Computed values

NaCl-type hafnium(IV) carbide was studied in PET-MAD-S 1.6 (machine-learned potential), where its formation enthalpy equals -1.1 eV/atom. In the lab, HfC (Fm-3m) shows a formation enthalpy of -208 kJ/mol (298 K).
AgZn<sub>2</sub>InSe<sub>4</sub> (space group I-42m) was studied in SevenNet-0 (machine-learned potential), where its B<sub>0</sub> equals 48 GPa.
Ta<sub>2</sub>Nb<sub>2</sub>VMoN<sub>6</sub> (space group P-6) was studied in DFT (PBEsol), where its DOS near E<sub>F</sub> (about ±0.4 eV) equals 0.345 states/eV per atom.
Within PET-MAD-S 1.6+D3(BJ) (machine-learned potential), KNbS<sub>3</sub> (space group R3m) (+1.5% uniaxial strain along [0001]) is found to have a volume per atom of 23 A^3/atom.
Within DFT (PBEsol), Rb<sub>3</sub>Y<sub>2</sub>P<sub>3</sub> (space group R-3m) is found to have a cell length a of 8.806 Å, a lattice constant c of 14.87 Å, a density ρ of 2.629 g cm⁻³ and a nearest-neighbor distance averaged over all atoms of 2.970 Å.
Within vdW-DF-C09, Sr2TiTaO6 (space group P4/mmm) is found to have a DOS near E<sub>F</sub> (about ±0.2 eV) of 0.197 states/eV per atom.
Ba<sub>3</sub>TiO<sub>5</sub> (space group I4/mcm) was studied in DFT (PBE) (remark: doubtful), where its hole effective mass (harmonic mean over directions) equals 1.333 m_0.
TaP (space group I41md) (-2.4% uniaxial strain along [100], other dimensions held) was studied in rSCAN, where its ΔE vs. the undeformed cell equals 11.25 meV/atom and its uniaxial stress (+ tensile, − compressive) equals -9.762 GPa.
HfNF (space group F-43m) was studied in r2SCAN meta-GGA, where its formation enthalpy equals -2.7 eV/atom.
An ultrathin sheet of CdSn<sub>3</sub>O<sub>4</sub> (-2% uniaxial strain in its plane, at right angles to a shortest lattice vector) was studied in DFT (PBEsol), where its nearest-neighbor distance averaged over all atoms equals 2.199 Å, its thickness between the outermost atoms equals 2.275 Å, its minimum first-shell distance around Cd equals 2.183 Å, its longest Cd bond length in the first coordination shell equals 2.183 Å and its in-plane transverse strain equals 0.019 %.
Within r2SCAN meta-GGA, SrCaRu<sub>2</sub>O<sub>6</sub> (space group I-42m) (+2% uniaxial strain along [100]) is found to have a calculated band gap of 0.0 eV.
Within DFT (PBEsol), Ca<sub>2</sub>TiSnO<sub>6</sub> (space group P4mm) (on the lattice of Pb2TiSnO6) is found to have a minimum optical phonon frequency ω<sub>min</sub> at the Γ point (imaginary modes negative) of -79.74 cm^-1, a mean clamped-ion dielectric constant of 4.885, a directionally averaged long-wavelength refractive index of 2.210 and a Δn (n<sub>e</sub> − n<sub>o</sub>) of -0.030.
NaAuCl2 (space group Amm2) was studied in DFT (PBE) (remark: doubtful: it includes the strain energy of another functional's geometry), where its formation enthalpy equals -0.8 eV/atom.
ZrTaW<sub>4</sub>N<sub>6</sub> (space group P3m1) (+0.5% biaxial strain in the (0001) plane) was studied in DFT (PBEsol), where its DOS near E<sub>F</sub> (about ±0.4 eV) equals 0.432 states/eV per atom and its average in-plane normal stress (+ tensile, − compressive) equals 3.011 GPa.
Bi2Sb2SeTe5 (space group Cm) was studied in DFT (PBEsol), where its cell length a equals 20.19 Å, its b equals 4.279 Å, its lattice constant c equals 7.427 Å, its density ρ equals 7.182 g cm⁻³, its nearest-neighbor distance averaged over all atoms equals 2.989 Å and its ∠(a, c) of the conventional cell equals 96.66 degrees.
iron monosulfide (space group P4/nmm) was studied in rev-vdW-DF2, where its in-plane ρλ product equals 13.25 10⁻¹⁶ Ω m² and its (ρλ)_c equals 181.8 10⁻¹⁶ Ω m².
Within DFT (PBE), zinc-blende SiGe (space group F-43m) is found to have a formation enthalpy of 0.0 eV/atom.
rock-salt silver monochloride (+1% biaxial strain in the (001) plane) was studied in PBEsol+D3(BJ), where its hole effective mass (harmonic mean over directions) equals 0.625 m_0, its ΔE vs. the undeformed cell equals 1.293 meV/atom and its average in-plane normal stress (+ tensile, − compressive) equals 1.001 GPa.
V<sub>3</sub>Te<sub>4</sub> (space group C2/m) was studied in PET-OMat-S (machine-learned potential) (remark: doubtful: it relaxed to a cell whose proportions differ from the given one's by over 8%), where its volume per atom equals 24 A^3/atom. As measured, it has a volume of 22.29 Å³/atom (diffraction).
Within PBE+D3(BJ), ordered BiTe<sub>0.5</sub>Se<sub>0.5</sub> (space group P3m1) (remark: doubtful: the gap is so narrow that the bands may be crossed or inverted) is found to have a calculated band gap of 0.0 eV.
Within DFT (PBEsol), Ta<sub>3</sub>ZrC<sub>4</sub> (space group Cmmm) (on the lattice of Ta3TiC4) is found to have a calculated band gap of 0.0 eV.
LiMg<sub>2</sub>Ag (space group Fm-3m) was studied in r2SCAN+D3(BJ), where its stiffness matrix element C44 equals 48.85 GPa, its ν<sub>H</sub> equals 0.250, its polycrystalline longitudinal elastic wave velocity v<sub>l</sub> equals 4.938 km s⁻¹, its aggregate shear-wave velocity V<sub>S</sub> equals 2.850 km s⁻¹ and its Debye temperature derived from elastic moduli equals 360.7 K.
Within DFT (PBEsol), RbNiCl3 (space group P63/mmc) (-2% biaxial strain in the (0001) plane) is found to have a minimum optical phonon frequency ω<sub>min</sub> at the Γ point (imaginary modes negative) of 44.23 cm^-1.
Within DFT (PBEsol), hcp elemental iron (space group P6<sub>3</sub>/mmc) (+1% biaxial strain in the (0001) plane) is found to have a volume per atom of 10 A^3/atom. In the lab, unstrained Fe (Im-3m) shows a volume of 11.77 Å³/atom (300 K, diffraction).
Within mBJ, TlSbO<sub>3</sub> (space group R-3) is found to have a calculated band gap of 3.3 eV.
Within DFT (PBE), SmCo9NiAu3 (space group Fmm2, orthorhombic) is found to have a formation enthalpy of 0.0 eV/atom.
Ta<sub>2</sub>RuIrO<sub>8</sub> (space group Cmmm) was studied in DFT (PBE), where its volume per atom equals 12 A^3/atom.
Within DFT-LDA, cubic magnesium dioxide (-0.5% biaxial strain in the (110) plane) is found to have a minimum optical phonon frequency ω<sub>min</sub> at the Γ point (imaginary modes negative) of 218.9 cm^-1, a mean clamped-ion dielectric constant of 3.013 and a directionally averaged long-wavelength refractive index of 1.736.
ordered In<sub>0.5</sub>Ga<sub>0.5</sub>AlSe<sub>3</sub> (space group R3) was studied in DFT (PBEsol) (remark: doubtful: the gap is so narrow that the bands may be inverted), where its electron effective mass equals 0.05 m_0.
Within DFT (PBE), Zr<sub>2</sub>GeO<sub>6</sub> (space group P-3m1) is found to have a calculated band gap of 2.0 eV.
Within DFT (PBEsol), ScMn6Sn3Si3 (space group P-6m2) (+2.4% biaxial strain in the (0001) plane, other dimensions held) is found to have a nearest-neighbor distance averaged over all atoms of 2.594 Å, a minimum first-shell distance around Mn of 2.526 Å and a longest Mn bond length in the first coordination shell of 2.696 Å.
KSbSe<sub>2</sub> (space group P2/c) (+4.5% uniaxial strain along [001]) was studied in DFT (PBE), where its ΔE vs. the undeformed cell equals 6.149 meV/atom and its uniaxial stress (+ tensile, − compressive) equals 1.313 GPa.